crystal, symmetry, theory, V/N [Å³ per atom], experiment
Cu5AgBe3B, No. 99, DFT (r2SCAN), 10.3, -
YZr6NbN8, No. 225, DFT (PBEsol), 11.8, -
RbSbTe4, No. 2, r2SCAN+rVV10, 38.8, -
Tl11Nb3O12(TeO3), No. 146, hybrid DFT (HSE06), 24.4, -
rutile GeO2, -, r2SCAN+rVV10, 9.2, volume 9.26 Å³/atom (diffraction)
LaCu2O4, No. 88, r2SCAN+U, 12.1, -
Sc2GeS5, No. 44, DFT (r2SCAN), 21.8, -
BeSi3H6, P-1, DFT (r2SCAN), 15.7, -